When TiO (NaCl type, Fm-3m) is measured, the density is 4.93 g/cm³ (vacancies on both sublattices). When unstrained TiO (P-62m) is measured, a = 4.994, c = 2.877 Å (single crystal, X-ray diffraction). With r2SCAN, we obtain for the titanium oxide TiO (P$\bar{6}$2m) (+1.5% (0001) biaxial strain) a cell parameter a of 5.052 Å, a c-axis length of 2.841 Å, a volumetric mass density of 5.066 g/cm^3, an average nearest-neighbor distance ⟨d$_{NN}$⟩ of 2.024 Å, a minimum first-shell coordination distance d$_{min}$ of Ti of 1.982 Å and a longest Ti–X distance (X = first-shell neighbor) of 2.107 Å.
Calculations on Ti3TaC3 (Cmcm) (-1.6% biaxial strain in the (010) plane) with PBEsol+DMFT yield a calculated VBM–CBM gap of 0.00 eV.
Calculations on Nb$_8$V intermetallic (I4/mmm) ([001] axis strained uniaxially by -0.8%) with PET-MAD-S 1.6 (machine-learned potential) yield a volume per atom of 17.7 Å^3/atom.
With PET-MAD-S 1.6 (machine-learned potential), we obtain for TiTa2Mo5 (I4/mmm) (-1.6% uniaxial strain along [110]) a volume per atom of 16.2 Å^3/atom.
Calculations on Y$_2$Ru$_3$RhB$_4$C$_2$ (C222) with PBEsol (remark: doubtful: the average over energy may be far from the value at the Fermi level itself, and can even change the other way) yield a DOS within ~0.4 eV of E$_F$ of 0.682 states/eV per atom.
With r2SCAN, we obtain for the barium silver aluminum fluoride BaAgAlF$_6$ (P312) (under 3 GPa pressure) (remark: doubtful) a reciprocal of the direction-averaged inverse hole effective mass of 8.045 mₑ.
With PBEsol, we obtain for IrAgCoCu intermetallic (P3m1) (with the lattice vectors of IrRhCoCu) a DOS within ~0.2 eV of E$_F$ of 0.966 states/eV per atom, a Fermi velocity averaged over the Fermi surface of 3.092 10⁵ m/s, a spin polarization P close to the Fermi level of -18.79 % and a largest atomic spin magnetic moment of 1.681 Bohr magnetons.
With TM, we obtain for the gallium aluminum arsenide GaAlAs$_2$ (P3m1) a reciprocal of the direction-averaged inverse hole effective mass of 0.211 mₑ.
Calculations on the zirconium oxide Zr$_2$O (P$\bar{3}$m1) (with the lattice vectors of Ti$_2$O) with HSE06 yield a calculated VBM–CBM gap of 0.00 eV.
Calculations on C40 TiSi$_2$ (+1% (10$\bar{1}$0) biaxial strain) with PET-MAD-S 1.6 (machine-learned potential) yield an energy relative to the unstrained structure of 2.798 meV per atom and an average in-plane stress (tensile positive) of 3.193 GPa.
With r²SCAN+rVV10, we obtain for MnFe3Ni12 (P4/mmm) a calculated VBM–CBM gap of 0.00 eV.
Calculations on the beryllium manganese oxide BeMnO$_2$ (I$\bar{4}$2d) (with the lattice vectors of BeCdO$_2$) with HSE06 yield an average nearest-neighbor distance ⟨d$_{NN}$⟩ of 1.821 Å and a mean bond length between the Mn site and its 4 nearest neighbours of 2.131 Å.
Measurements on Sn0.40Ge0.60Se (Pnma) find a band gap of 1.05 eV (nanostructure, diffuse reflectance). Calculations on Sn2Ge3Se5 (Immm) with HSE06 yield a calculated VBM–CBM gap of 0.00 eV.
With HSE06, we obtain for the tantalum iron arsenide TaFeAs (P$\bar{6}$2m) (remark: doubtful: it relaxed to a cell whose proportions differ from the given one's by over 8%) a lowest Γ-point phonon frequency excluding acoustic modes (imaginary reported as negative) of 65.66 cm⁻¹.
Calculations on Sr$_3$Bi$_2$ intermetallic (R$\bar{3}$c) with HSE06 (remark: doubtful: it includes the strain energy of another functional's geometry) yield a formation energy from the elements of -0.97 eV atom⁻¹.
Calculations on SrTiN$_2$O$_8$ (C2/c) (-1.2% (100) biaxial strain) with HSE06 yield a calculated direct band gap of 3.793 eV.